{"compound": "SnPbS4", "space_group": "I-4", "method": "PET-OMAD-S (machine-learned potential)", "formation energy [eV per atom]": -0.13}
{"compound": "Sn3Bi2", "space_group": "P-3m1", "system": "lattice fixed to that of Pb3Bi2", "method": "PBE", "mean distance to the nearest neighbour [Å]": 3.278, "mean distance from the Sn site to its first shell of neighbours [Å]": 3.338}
{"compound": "GeBiAsTe4", "space_group": "I-4m2", "method": "PET-OMAD-S (machine-learned potential)", "lowest optical phonon at the zone centre (negative if imaginary) [cm⁻¹]": -126.7}
{"compound": "Zn4SnS6", "space_group": "Cc", "method": "PBEsol", "formation energy [eV per atom]": -0.51}
{"compound": "ordered AlP0.5As0.5", "space_group": "R3m", "system": "[1-100] axis strained uniaxially by -1.5%", "method": "PBEsol", "static dielectric constant": 11.0}
{"compound": "dolomite CaMgC2O6", "space_group": "R-3", "method": "PBEsol", "lattice constant a [Å]": 4.818, "lattice constant c [Å]": 15.85, "density [g/cm³]": 2.882, "mean distance to the nearest neighbour [Å]": 1.480, "shortest distance from Ca to its first shell of neighbours [Å]": 2.369, "longest distance from Ca to its first shell of neighbours [Å]": 2.369, "measured": "a = 4.808, c = 16.022 Å (diffraction), density 2.87 g/cm³ (dolomite, specific gravity)"}
{"compound": "Mn2AsBr", "space_group": "R3m", "method": "LDA", "density of states within about 0.2 eV of the Fermi level [states/eV per atom]": 0.504, "mean Fermi velocity [10⁵ m/s]": 2.456, "largest spin moment on one atom [μB]": 3.450}
{"compound": "tetragonal PdO", "space_group": "P42/mmc", "method": "PET-MAD-S 1.6+D3(BJ) (machine-learned potential)", "volume [Å³ per atom]": 12.4, "measured": "volume 12.23 Å³/atom (diffraction)"}
{"compound": "PdPt3Si4", "space_group": "I4mm", "method": "MACE-MPA-0 (machine-learned potential)", "shear modulus (Hill average) [GPa]": 68.84, "Young's modulus (Hill average) [GPa]": 183.5, "elastic constant C11 [GPa]": 265.0, "elastic constant C12 [GPa]": 112.8, "elastic constant C13 [GPa]": 132.2, "elastic constant C33 [GPa]": 400.9}
{"compound": "CdZnTe2", "space_group": "P3m1", "method": "PBE", "hole mass (harmonic mean over directions) [m_e]": 0.172}
{"compound": "cubic SrTiO3", "method": "PET-OMat-S (machine-learned potential)", "remark": "without LO-TO splitting", "highest zone-center phonon [cm⁻¹]": 509, "measured": "highest zone-centre phonon 546 cm⁻¹ (cubic perovskite, earlier experimental reports)"}
{"compound": "Ag2VNbO6", "space_group": "Fm-3m", "method": "WC", "remark": "doubtful: it includes the strain energy of another functional's geometry", "formation energy [eV per atom]": -1.65}